DFT results

δ-Pd2Al3 (P-3m1), substitutional Li impurity at the Al site (11-fold site), 1 out of 18 / hybrid DFT (HSE06) / density of states N(E) averaged over approximately EF ± 0.4 eV 0.232 states/eV per atom
calcium ruthenium cobalt silicide (CaRuCoSi2) (I-4m2) / DFT (r2SCAN) / density of states N(E) averaged over approximately EF ± 0.4 eV 0.470 states/eV per atom
In6Ga2TeSe7 (Cm), 2D sheet, 2 layers thick / rVV10 (remark: doubtful) / E_vac − E_VBM 5.45 eV
cesium cadmium nickel fluoride (Cs2CdNiF6) (Fm-3m), neutral interstitial F, relative to the pure elements, supercell of 30 atoms / DFT-PBEsol (remark: not the ground state) / defect formation enthalpy ΔHf 0.45 eV
Tl2PtCl4Br2(101) surface (I4/mmm), t_film = 22.8 Å / DFT (r2SCAN) / conduction band minimum below the vacuum level 5.32 eV
trimagnesium dinitride (Mg3N2) (R-3c), (11-20) surface plane, t_film = 10.8 Å / r2SCAN+D3(BJ) / conduction band minimum below the vacuum level 2.06 eV
ZnIn2GeN4(100) surface (I-42m), t_film = 7.1 Å / HISS / E_vac − E_VBM 6.76 eV
CuS2 (R-3m) / PET-OMAD-S (machine-learned potential) / enthalpy of formation -0.16 eV atom⁻¹
CoGeTe (Pbca), (001) surface, 11.0 Å film / DFT (r2SCAN) / surface formation energy 0.76 J/m2
RhAg8 (I4/mmm) / vdW-DF3-opt1 / density of states N(E) averaged over approximately EF ± 0.4 eV 0.470 states/eV per atom
palladium tin sulfide (PdSnS4) (P2/m), 2D sheet, 2 layers thick / HSE06+D3 / energy of cleavage 0.28 J/m2
tetragonal Cu3AsS4, substitutional Ge impurity at the Cu site (site 1 of 2), 1 out of 12 / WC / density of states N(E) averaged over approximately EF ± 0.4 eV 0.296 states/eV per atom
strontium platinum aluminum silicide (SrPtAl2Si) (I4mm), (100) surface plane, t_film = 8.4 Å / hybrid DFT (HSE06) / calculated Eg 0.00 eV
InSb3Se6(010) surface (P21/m), t_film = 6.1 Å / DFT-PBEsol / E_vac − E_VBM 4.67 eV
delafossite copper(I) gallium oxide / HISS / calculated largest gap near EF 3.360 eV / calculated E_LUMO − E_HOMO 3.360 eV; vs expt.: band gap = 2.55 eV (powder, optical absorption)
Rb5Au3O2 (Pbam), (100) surface, 11.0 Å film / DFT (r2SCAN) / conduction band minimum below the vacuum level 1.72 eV
MgHf5Ir6 intermetallic (Immm), (001) surface plane, t_film = 13.0 Å / hybrid DFT (HSE06) / calculated Eg 0.00 eV
Ni9InSn2 intermetallic (P4/mmm), neutral Ni vacancy (site 3 of 4), relative to the pure elements, supercell of 48 atoms / DFT (r2SCAN) / defect formation enthalpy ΔHf 1.00 eV
rubidium lithium zinc oxide (RbLiZnO2) (I-4m2), (100) surface plane, t_film = 3.5 Å / HISS (remark: doubtful: it includes the strain energy of another functional's geometry) / surface formation energy 0.52 J/m2
Au5In3 (Cmcm), neutral In vacancy (9-fold site), 32-atom cell, Au-rich / hybrid DFT (HSE06) (remark: doubtful: it includes the strain energy of another functional's geometry) / defect formation enthalpy ΔHf 0.87 eV
calcium lanthanum tin nitride (CaLa2SnN) (P2/m), substitutional S impurity at the N site, 1 out of 6 / hybrid DFT (HSE06) / substitutional energy -0.43 eV
magnesium cadmium zinc telluride (MgCd4ZnTe6) (P3m1) / DFT-PBEsol / enthalpy of formation -0.44 eV atom⁻¹
Mo4WAl (C2/m) / EAM (force field) / Hill shear modulus 96.94 GPa / Young's modulus (Voigt–Reuss–Hill average) 252.3 GPa / maximum phonon frequency at Γ (simulation cell) 310.2 1/cm / mixing enthalpy with respect to C2/m Mo5Al and C2/m W5Al -16.94 meV atom⁻¹ / Poisson's ratio (Hill) 0.301 / longitudinal wave speed cL in a polycrystal 5.752 km s⁻¹
InSbS2Se (P21/m), 2D sheet, 2 layers thick / HSE06+D3 / conduction band minimum below the vacuum level 4.14 eV
ScZr2Zn6 intermetallic (P6/mmm), (10-10) surface plane, t_film = 6.4 Å / hybrid DFT (HSE06) / vacuum work function 4.32 eV
HfZr2 intermetallic (P-62m) / AM05 / density of states N(E) averaged over approximately EF ± 0.4 eV 1.089 states/eV per atom
tristrontium diphosphide (Sr3P2) (P-3m1), neutral Sr vacancy (12-fold site), 30 atoms/cell / WC (remark: doubtful: the moment doesn't fit the electron count, so bands are partly filled on this k-mesh) / total spin magnetic moment of the cell 1.194 Bohr magnetons / largest local spin magnetic moment μ_spin 0.036 Bohr magnetons
ReB2-type ruthenium diboride(10-10) surface, t_film = 10.0 Å / DFT (r2SCAN) / average nearest-neighbor distance 1.917 angstrom / z_max − z_min of the slab's atomic positions 8.151 angstrom / closest atom–atom distance 1.737 angstrom
anhydrous lithium hydroxide (LiOH) (P4/nmm) / r2SCAN+D4 / calculated largest gap near EF 4.936 eV / calculated E_LUMO − E_HOMO 4.936 eV
WZnAl2 intermetallic (I-4m2), substitutional Ta impurity at the W site, 1 out of 9 / DFT (r2SCAN) / density of states N(E) averaged over approximately EF ± 0.4 eV 0.203 states/eV per atom
Ba3SrCu2Si4O14 (Cm) / hybrid DFT (HSE06) / V/N 14.9 Å3/atom
Nb6Mo5Cu intermetallic (Immm), (001) surface plane, t_film = 13.5 Å / hybrid DFT (HSE06) (remark: doubtful: it includes the strain energy of another functional's geometry) / surface formation energy 2.98 J/m2